Simulation summary

Q: What does r²SCAN give for the zirconium titanium arsenide ZrTiAs in I4/mmm, tetragonal (under 5 GPa pressure)?
A: The volumetric change is -3.200 %.

Q: What does PBEsol give for ordered In₀.₂₅Al₀.₇₅P in P-4m2, tetragonal (under 2 GPa pressure)?
A: The atomic volume is 21.1 Å3/atom.

Task: estimate the PET-OMat-S (machine-learned potential) result for cobalt distannide in I4/mcm, tetragonal (uniaxially strained by +1.2% along [100]).
Answer: atomic volume 18.7 Å3/atom
Experimentally, unstrained CoSn2 (I4/mcm) has a volume of 18.42 Å³/atom (diffraction).

Q: What does SG4 give for Sc2AgGa in P4/mmm?
A: The frequency of the lowest Γ-point optical mode (negative values denote imaginary frequencies) is 14.89 1/cm.

Task: estimate the N12 result for MgMn5SSe5 in Cm (remark: not the ground state).
Answer: E_form -0.28 eV per atom

Task: estimate the PET-OMat-S (machine-learned potential) result for intermetallic MgCaAuAg in F-43m, cubic.
Answer: arithmetic mean of the Voigt and Reuss shear moduli 5.73 GPa, VRH Young's modulus 16.56 GPa, elastic stiffness coefficient c11 65.56 GPa, elastic stiffness coefficient c12 42.77 GPa, elastic stiffness coefficient c44 3.48 GPa and polycrystalline Poisson's ratio ν (Hill average) 0.445

Task: estimate the r2SCAN+rVV10 result for SiSb₂S₄ in R-3m, rhombohedral.
Answer: E_form -0.20 eV per atom

Task: estimate the PBEsol result for intermetallic ZrVCr₄ in F-43m, cubic.
Answer: atomic volume 13.4 Å3/atom